r²SCAN predicts that B₄PF₉(011) surface [#62] has a surface energy of 0.05 J/m². a hybrid's calculation of manganese's light (HSE06 ΔSCF on r2SCAN+U's structure, scaled to measurement) predicts that CaInI₃ [#63] (ion: Mn2+) has an energy of Mn²⁺'s emission of 2.02 eV. r²SCAN gives Pᵢ in orthorhombic Zr₃N₄ (remark: may include the filling of a band) a binding energy of one added P atom of -3.04 eV. r2SCAN+D4 predicts that PtB [#166] has a shear modulus of 68 GPa and a Young's modulus of 183 GPa. r²SCAN predicts that Sc₅Ge₂(111) surface [#15] has a work function of 2.95 eV. In the lab, Cr3Ge (Pm-3n) shows a density of 7.28 g/cm³ (cubic). PBEsol gives Cr3Ge [Pm-3n] a density of 8.18 g/cm³, an energy above competing phases of -145 meV/atom and a states at Fermi level of 0.75 per eV per atom. r²SCAN predicts that ZrIr2 [Fd-3m] has a shear modulus of 135 GPa and a Young's modulus of 346 GPa. GW (G0W0@r2SCAN) gives Cs₂AgNbSe₄ [#70] (start: r²SCAN) a computed band gap of 3.27 eV. r²SCAN gives Ni₆PtSb [#225] a volume of 12.3 Å³ per atom. r²SCAN predicts that Heusler Ni2NbGa [Fm-3m] has a shear modulus of 49 GPa and a Young's modulus of 135 GPa. r²SCAN predicts that Zn2SiSe4 [I-4] has a formation energy of -0.69 eV per atom. the study of doping limits (r2SCAN, against HSE06's band edges) gives sphalerite ZnSe a p-type doping limit above the valence-band top of -0.47 eV and a n-type doping limit below the conduction-band bottom of -0.15 eV.